## MgCuP [P6_3/mmc, #194]
PBEsol results
bulk modulus K: 91 GPa

## PtAlCu2 [I-4m2, #119]
r²SCAN results
bulk modulus K: 183 GPa

## Li2AlZn [F-43m, #216], superlattice with a 1 + 1 repeat
PET-MAD-S 1.6 (machine-learned potential) results
bulk modulus K: 43 GPa

## AgNiSn2 [P-3m1, #164]
PBEsol results
bulk modulus K: 97 GPa

## In2BAsSb2 [I-4m2, #119]
PBEsol results
bulk modulus K: 60 GPa

## Al4As3Sb [I-42m, #121]
GFN1-xTB (tight binding) results
bulk modulus K: 69 GPa

## MoH2 [Fm-3m, #225]
PBE results
bulk modulus K: 210 GPa

## LaNi2P2 [I4/mmm, #139]
PET-OMAD-S (machine-learned potential) results
bulk modulus K: 120 GPa

## A15 V3Co
PBEsol results
bulk modulus K: 231 GPa

## delafossite AgInO2 [R-3m]
PBEsol results
bulk modulus K: 125 GPa

## BN [P-6m2, #187], external pressure of 1.5 GPa
rev-vdW-DF2 results
bulk modulus K: 152 GPa
experiment: BN (zinc blende, F-43m) at ambient pressure: bulk modulus 400 GPa (300 K, adiabatic, derived from elastic constants)

## AlB2-type VB2 [P6/mmm], at 15 GPa
PBEsol results
bulk modulus K: 357 GPa
experiment: VB2 (P6/mmm): bulk modulus 262 GPa (high-pressure X-ray diffraction)

## GaAlN2 [R3m], +1% uniaxial strain along [1-100]
PBEsol results
bulk modulus K: 191 GPa

## alpha-CsCl
PET-OMAD-S (machine-learned potential) results
bulk modulus K: 18 GPa
experiment: bulk modulus 18.2 GPa (CsCl type, 300 K, adiabatic)

## AlRh [R-3m]
PBEsol results
bulk modulus K: 213 GPa

## HfZrCAs [P4/mmm]
SevenNet-0 (machine-learned potential) results
bulk modulus K: 146 GPa

## Nb2Mo [P-3m1, #164]
r²SCAN results
bulk modulus K: 201 GPa

## B1 LaS
PET-OMAD-S (machine-learned potential) results
bulk modulus K: 102 GPa
experiment: bulk modulus 89 GPa

## NaYS2 [R-3m]
PBEsol results
bulk modulus K: 49 GPa

## HfZrCN [P3m1, #156]
SevenNet-l3i5 (machine-learned potential) results
bulk modulus K: 237 GPa

## Ga2PSb [P-4m2, #115]
PET-OMAD-S (machine-learned potential) results
bulk modulus K: 61 GPa

## vacancy-ordered double perovskite Rb2PtCl6
PBEsol results
bulk modulus K: 14 GPa

## ScAlN2 [P-4m2, #115]
PBEsol results
bulk modulus K: 169 GPa

## CaSi2Ge2 [P-3m1, #164]
MACE-MPA-0 (machine-learned potential) results
bulk modulus K: 56 GPa

## ScGaAl2N4 [I-4, #82]
PET-OMat-S (machine-learned potential) results
bulk modulus K: 166 GPa

## In2AlP3 [I-4m2, #119]
PBEsol results
bulk modulus K: 73 GPa

## Pb4TeSe3 [Pm-3m]
GFN1-xTB (tight binding) results
bulk modulus K: 98 GPa

## K [Fm-3m]
PBEsol results
bulk modulus K: 4 GPa
experiment: K (Im-3m): bulk modulus 3.2 GPa (experimental value quoted from Kittel's table)

## L12 TaCo3 [Pm-3m]
PBEsol results
bulk modulus K: 274 GPa

## MoSi2C3 [P3m1, #156]
PBEsol results
bulk modulus K: 225 GPa

## Sr3MgO4 [Pm-3m, #221]
SevenNet-l3i5+D3(BJ) (machine-learned potential) results
bulk modulus K: 94 GPa

## rocksalt ScSb
PBEsol results
bulk modulus K: 72 GPa
experiment: bulk modulus 58 GPa (powder, synchrotron X-ray diffraction under pressure)